DFT results

CsKTe3 [Cmc21], (110) surface, 20.8 Å film
functional: HSE06@PBE
E_vac − E_CBM: 3.67 eV

beta-elemental tin [I41/amd], substitutional Al dopant, Al doping level: 6.25%
functional: DFT (PBE)
lattice constant a: 5.889 Å
c-axis lattice parameter: 3.206 Å
mean dopant–neighbour distance over the 6 closest atoms: 2.967 Å
relative variation of the volume per atom: -2.138 %

MgMnGe (magnesium manganese germanide) [P4/nmm], (100)-oriented surface, 3.9 Å slab
functional: RPBE
E_vac − EF: 3.87 eV

bismuth oxysulphide [I4/mmm], (100)-oriented surface, 3.8 Å slab
functional: HSE03
calculated electronic band gap: 2.33 eV

GST225 [Cm], neutral native Ge interstitial, 36-atom supercell, referenced to the pure elements
functional: r2SCAN+rVV10
remark: doubtful: it includes the strain energy of another functional's geometry
formation energy: 0.19 eV

In2AsSb [R3m], (11-20)-oriented surface, 11.2 Å slab
functional: DFT (r2SCAN)
ionization potential (IP): 4.89 eV

hafnium zirconate [I-4m2], (100)-oriented surface, 4.0 Å slab
functional: optB88-vdW
ionization potential (IP): 7.36 eV

Sc2TaNbO8 [Cm]
functional: DFT (r2SCAN)
remark: doubtful: it includes the strain energy of another functional's geometry
ΔE_mix vs. Cmc21 ScTaO4 and Cmc21 ScNbO4: 1.458 meV/atom

K2HgO2 (potassium mercury oxide) [I4/mmm], (100)-oriented surface, 7.8 Å slab
functional: DFT (PBE)
E_vac − E_CBM: 1.50 eV

chromium silicon tritelluride [R-3], Al dopant on a Si site, 1 in every 6 substituted
functional: DFT (r2SCAN)
remark: doubtful: the moment doesn't fit the electron count, so bands are partly filled on this k-mesh
calculated energy gap between occupied and unoccupied states: 0.000 eV

In2AsP [P-4m2]
functional: MACE-MPA-0 (machine-learned potential)
average volume per atom: 28.1 Å³ per atom

Sb2AsNF [C2/m]
functional: DFT (PBE)
calculated electronic band gap: 0.19 eV

Ti2InN3 (titanium indium nitride) [P-3m1], (10-10)-oriented surface, 8.0 Å slab
functional: DFT (PBEsol)
mean NN distance: 1.930 Å
slab thickness between the outermost nuclei: 7.499 Å
smallest interatomic separation: 1.791 Å

Bi4S3Te3 [C2/m]
functional: PBE+D3(BJ)
average volume per atom: 29.7 Å³ per atom

La2NP [R-3m], Ca dopant on a La site, 1 in every 14 substituted
functional: DFT (PBE)
DOS within ~0.4 eV of EF: 0.234 states/eV per atom

SnPtSe4 (tin platinum selenide) [C2/m]
functional: rev-vdW-DF2
mean spacing of neighbouring layers: 5.666 Å

CaPbS2 (calcium lead sulfide) [R-3m], (11-20)-oriented surface, 4.1 Å slab
functional: DFT (LDA)
calculated minimum vertical band gap: 2.528 eV

α-quartz silicon(IV) oxide, Sb dopant on a Si site, 1 in every 9 substituted
functional: DFT (PBE)
c-axis lattice parameter: 5.439 Å
mean dopant–neighbour distance over the 4 closest atoms: 1.990 Å
relative variation of the volume per atom: 5.784 %

IrCo3Si4 (iridium cobalt silicide) [R3]
functional: DFT (PBEsol)
lattice constant a: 6.342 Å
c-axis lattice parameter: 7.794 Å

HfTaC2 [P4/mmm], (110) surface, 11.3 Å film
functional: DFT (PBEsol)
surface energy per unit area: 1.81 J m⁻²

WMoSSe3 [Cm]
functional: r2SCAN+D3(BJ)
calculated electronic band gap: 0.98 eV

zinc-blende SnGe
functional: PET-OMAD-S (machine-learned potential)
Voigt–Reuss–Hill shear modulus: 24.98 GPa
VRH-averaged elastic modulus E: 64.08 GPa
alloy formation energy referenced to the Fd-3m phases of germanium and tin: 33.60 meV/atom
ν (Hill average): 0.283
longitudinal wave velocity of the polycrystalline aggregate: 3.847 km/s
transverse sound velocity vt of the polycrystalline aggregate: 2.118 km/s

PtTe (platinum telluride) [R-3m], (10-11)-oriented surface, 13.5 Å slab
functional: DFT (PBEsol)
surface energy per unit area: 0.91 J m⁻²

MgCdZn2O4 (magnesium cadmium zinc oxide) [Cm], (010)-oriented surface, 6.7 Å slab
functional: MACE-MPA-0 (machine-learned potential)
surface energy per unit area: 0.84 J m⁻²

CrMoN2 (chromium molybdenum nitride) [P-3m1]
functional: DFT (PBEsol)
DOS within ~0.4 eV of EF: 0.642 states/eV per atom

intermetallic ZrPt, (001)-cut slab, approximately 8 Å thick, with Si on the outermost Pt sites
functional: DFT (PBEsol)
mean NN distance: 2.688 Å
geometric thickness (center to center of the outermost atoms): 6.407 Å
distance from a substituent to the closest unsubstituted atom of the slab: 2.642 Å

ZrTi3Mo4Si8 (zirconium titanium molybdenum silicide) [C2], Fe dopant on a Mo site (next to 6 Si and 6 Ti), 1 in every 8 substituted
functional: DFT (PBEsol)
lattice constant a: 5.923 Å
unit cell dimension b: 10.27 Å
c-axis lattice parameter: 8.297 Å
mean dopant–neighbour distance over the 12 closest atoms: 2.700 Å
relative variation of the volume per atom: -1.304 %

Sn7Ge3Si2 [P3m1]
functional: DFT (PBEsol)
heat of formation: 0.09 eV/atom

InGaAsSb [Pm]
functional: DFT (PBEsol)
heat of formation: -0.14 eV/atom

IrPd2NiGe2 [P-4m2], (001) surface, 19.3 Å film
functional: DFT (PBEsol)
DOS within ~0.2 eV of EF: 0.469 states/eV per atom

rock-salt baria, (001)-oriented surface, 5.5 Å slab
functional: DFT (PBEsol)
surface energy per unit area: 0.28 J m⁻²

intermetallic SrAu5 [P6/mmm]
functional: DFT (r2SCAN)
lattice constant a: 5.641 Å
c-axis lattice parameter: 4.635 Å
expt.: a = 5.627, c = 4.616 Å (diffraction)